Simulation summary

crystal & symmetry & observed & method & result \\
\hline
monoclinic MgV8O9 & C2/m & - & r2SCAN & E(lowest non-FM order) − E(FM) -387 meV per magnetic atom \\
Rb2SnBr6 & C2/m & - & vdW-DF3-opt2 & average volume per atom 33.1 Å^3/atom \\
orthorhombic vanadium(III) oxyfluoride & Pmmn & - & a learned potential, on a structure that the potential relaxed and DFT didn't & MLIP-relaxed volume (no DFT relaxation) 10.85 Å^3/atom; formation energy from a machine-learning potential on its own relaxed structure without DFT relaxation -2.791 eV atom⁻¹; ML-potential decomposition energy (negative if stable, structure relaxed by the potential and not by DFT) 35 meV per atom \\
orthorhombic Sc2S2ICl & Pmm2 & - & r2SCAN+D3 & ΔHf -2.11 eV atom⁻¹ \\
CoO2 & Pa-3 & CoO2 (Cm): volume = 10.12 Å³/atom (diffraction) & r2SCAN & average volume per atom 7.8 Å^3/atom \\
orthorhombic ZnNi2Co2O8 & Imm2 & - & r2SCAN+U & ΔHf -1.09 eV atom⁻¹ \\
triclinic MoB2O6 & P1 & - & r2SCAN & net magnetic moment μ 0.00 Bohr magnetons per atom \\
tetragonal ScZr2Si2 & P4/mbm & - & r2SCAN & net magnetic moment μ 0.16 Bohr magnetons per atom \\
LaRuRhAs2 & I-4m2 & - & r2SCAN & ΔHf -0.94 eV atom⁻¹ \\
B20 cobalt monosilicide & - & density = 6.56 g/cm³ (300 K) & PBE & density 6.64 g/cm³; signed distance to the hull of all other phases (positive above) -125 meV per atom; cohesive energy 5.39 eV atom⁻¹; Fermi-level density of states 0.17 per eV per atom \\
rhombohedral KScO2 & R-3m & - & r2SCAN+rVV10 & bulk modulus B 113 GPa \\
Ba2TaMoO6 & Fm-3m & - & HSE06 & volume magnetization μ0M 0.00 T \\